DFT results

| crystal | symmetry | case | method | remark | result | lab value |
|---|---|---|---|---|---|---|
| PtTiS2Se2 | C2/m | cell parameters taken from SnPtS2Se2 | r2SCAN+rVV10 | - | near-Fermi-level density of states (DOS, window half-width ≈ 0.2 eV) 0.236 states/eV per atom | - |
| SnSi4C5 | P3m1 | +1% uniaxial strain along [0001] | PBEsol | - | mean atomic volume 11.5 Å^3/atom | - |
| NiV3P4O16 | Pm | - | r²SCAN | - | largest atomic spin magnetic moment 1.850 Bohr magnetons | - |
| Cu2KSe2 | I4/mmm | - | SevenNet-0 (machine-learned potential) | - | mean atomic volume 21.7 Å^3/atom | Cu2KSe2 (Fmmm): volume 21.91 Å³/atom (diffraction) |
| cubic perovskite CsCaBr3 | Pm-3m | at 6 GPa | HSE06 | - | theoretical minimum vertical band gap 6.020 eV | - |
| Al2GaN3 | P-3m1 | (10-10) in-plane biaxial strain of +1.2% | GW (G₀W₀@PBEsol) | - | theoretical minimum vertical band gap 5.272 eV | Al2GaN3 (alloy, P63mc): band gap 4.87 eV (film, optical transmittance and reflectance) |
| ZrSiC2 | P63mc | - | PBE0@PBE | - | theoretical minimum vertical band gap 2.221 eV | - |
| CrTi3Na2O9 | C2/m | - | r²SCAN | - | net magnetization 0.13 μ_B/atom | - |
| wurtzite SiGe | - | - | PBE | - | arithmetic mean of the Voigt and Reuss shear moduli 55.76 GPa; modulus of elasticity (Hill average) 133.6 GPa; E − E(Pm) 4.82 meV per atom; Poisson's ratio νH in the Hill approximation 0.198; Vickers hardness HV from an empirical formula 8.420 GPa | - |
| Ti3N2O3 | Cmc21 | - | LDA | - | directionally averaged hole effective mass (harmonic mean) 1.394 mₑ | - |
| trinickel tellurate | R3 | (0001) in-plane biaxial strain of -1% | PBEsol | doubtful: the gap is so narrow that the bands may be inverted | CBM effective mass 0.46 mₑ | - |
| niobium monophosphide | P-6m2 | (0001) in-plane biaxial strain of +0.5% | PBEsol | - | near-Fermi-level density of states (DOS, window half-width ≈ 0.2 eV) 0.267 states/eV per atom; average band velocity magnitude at EF 3.175 10⁵ m/s; strain energy 0.702 meV per atom; direction-averaged in-plane stress σip (positive for tension) 1.425 GPa | - |
| Ga2Hg2Se3Te | P3m1 | - | PBE+D3 | doubtful: it includes the strain energy of another functional's geometry | formation energy -0.13 eV per atom | - |
| Be3HgS2Se2 | Pmm2 | (010) in-plane biaxial strain of +2% | PBEsol | - | mean atomic volume 18.5 Å^3/atom | - |
| CuCoW | P3112 | - | BLYP | - | near-Fermi-level density of states (DOS, window half-width ≈ 0.2 eV) 1.033 states/eV per atom | - |
| Li2CuBi | Fm-3m | at 8 GPa | PET-MAD-S 1.6 (machine-learned potential) | - | mean atomic volume 14.6 Å^3/atom | - |
| WTiTe8 | P422 | - | WC | without LO-TO splitting | top zone-centre optical mode 243 cm^-1 | - |
| WSnO5 | Pmn21 | - | PBEsol | - | volumetric mass density 6.445 g/cm3; average nearest-neighbour interatomic distance 1.887 Å; lattice constant a 3.797 Å; b-axis lattice constant 3.859 Å; c-axis length 13.45 Å; average Sn-site bond length (5 nearest neighbors) 2.020 Å | - |
| Hf3TiN4 | Imm2 | - | PBE | - | theoretical energy gap 0.00 eV | - |
| potassium hydrogen fluoride | I4/mcm | (110) in-plane biaxial strain of +1.2% | LDA | - | static dielectric constant 5.4 | - |
| HfGeO4 | I41/a | +2.25% uniaxial strain along [110] | r²SCAN | - | mean atomic volume 10.4 Å^3/atom | unstrained HfGeO4 (I41/a): volume 10.34 Å³/atom (diffraction) |
| In4N3Cl3 | Cm | (001) in-plane biaxial strain of -0.5% | revPBE+D3(BJ) | - | theoretical minimum vertical band gap 0.514 eV | - |
| Ni7Cu | Fm-3m | - | MACE-MPA-0 (machine-learned potential) | - | arithmetic mean of the Voigt and Reuss shear moduli 89.13 GPa; modulus of elasticity (Hill average) 232.8 GPa; C11 268.1 GPa; C12 165.3 GPa; C44 128.8 GPa; Poisson's ratio νH in the Hill approximation 0.306 | - |
| Mn5Co9 | P3m1 | - | PET-OMat-S (machine-learned potential) | - | formation energy 0.03 eV per atom | - |
| SnIn2NiO6 | P-6m2 | - | optB88-vdW | - | near-Fermi-level density of states (DOS, window half-width ≈ 0.2 eV) 0.138 states/eV per atom | - |
| Al2AsSb | P-4m2 | - | PET-MAD-S 1.6 (machine-learned potential) | - | mean atomic volume 26.1 Å^3/atom | - |
| MoTiC | R3m | - | MACE-MPA-0 (machine-learned potential) | - | formation energy -0.46 eV per atom | - |
| GaInSc2O6 | R3 | (0001) plane strained biaxially by +1.5%, remaining dimensions unchanged | HSE06 | - | theoretical energy gap 4.38 eV | - |
| CrCTe | Pmn21 | - | PBE | - | distance from carbon to the furthest atom in its first coordination sphere 2.177 Å | - |
| AlGaIn3P5 | Imm2 | +5.4% [100]/[010] shear strain | PBEsol | - | CBM effective mass 0.10 mₑ | - |
| TaW2Mo3C6 | P3m1 | +0.75% biaxial strain in the (0001) plane | r²SCAN | - | near-Fermi-level density of states (DOS, window half-width ≈ 0.4 eV) 0.272 states/eV per atom; strain energy 2.957 meV per atom; direction-averaged in-plane stress σip (positive for tension) 5.897 GPa | - |
| PbGe5 | P21 | +2% biaxial strain in the (001) plane | PBEsol | doubtful | strain energy 5.375 meV per atom | - |